DFT results

Crystal & Space group & Case & Functional & Volume [Å3/atom] & observed \\
\hline
hexagonal La7Ir3 & P63mc & - & DFT-r2SCAN & 29.5 & - \\
Ge2Sc2Te5 & P-3m1 & +2% uniaxial strain along [1-100] & DFT (LDA) & 27.4 & - \\
monoclinic SiGe & C2/m & -0.75% biaxial strain parallel to (100) & GFN1-xTB (tight binding) & 22.9 & - \\
trigonal MgZnO2 & P3m1 & +1% biaxial strain parallel to (0001) & PET-OMat-S (machine-learned potential) & 12.4 & - \\
monoclinic TiSe2O6 & P21/c & -1.5% biaxial strain parallel to (100) & DFT-PBE & 14.8 & unstrained TiSe2O6 (P21/c): volume 13.75 Å³/atom (diffraction) \\
monoclinic HfTiSi2O8 & Pm & -3% biaxial strain parallel to (001) & PET-MAD-S 1.6 (machine-learned potential) & 9.3 & - \\
AlPt3 & Pm-3m & - & MACE-MPA-0 (machine-learned potential) & 15.1 & - \\
trigonal HfTiNbN3 & P-3m1 & P-3m1 site ordering, fraction of unlike pairs = 0% & DFT-PBEsol & 10.4 & - \\
In2AlAs2Sb & Imm2 & +2.4% biaxial strain in the (010) plane & DFT-PBE & 30.9 & - \\
SnHfO3 & Pm-3m & at 6 GPa & DFT-PBEsol & 13.3 & - \\
trigonal TiSn3S4Se4 & P3m1 & -1.5% biaxial strain parallel to (0001) & PBE+D3(BJ) & 22.7 & - \\
Al6P5As & Pmm2 & - & PET-OMat-S (machine-learned potential) & 21.3 & - \\